Simulation summary

| Formula | Space group | Method | Shear modulus [GPa] | Young's modulus E [GPa] | measured |
|---|---|---|---|---|---|
| SrNdGaO4 | P4/nmm | r²SCAN | 70 | 179 | - |
| WC-type NbN | - | r²SCAN | 226 | 553 | NbN (hexagonal epsilon-NbN, P63/mmc): shear modulus = 200.5 GPa (ceramic, 300 K, ultrasonic interferometry); NbN (ε, hexagonal, P63/mmc): Young's modulus = 480 GPa |
| CuBe2AlTe4 | Pmn2_1 | r2SCAN+rVV10 | 34 | 85 | - |
| (H3O)Cd(HCl)I2Cl | C2/m | r2SCAN+rVV10 | 5 | 13 | - |
| Li3Sr2Bi | R-3m | r2SCAN+rVV10 | 11 | 29 | - |
| Na26ScNb7O32 | P1 | r²SCAN | 41 | 104 | - |
| La6YBiO12 | R-3 | r2SCAN+rVV10 | 43 | 115 | - |
| GdAl23ZrSi5O48 | Pm | r²SCAN | 104 | 263 | - |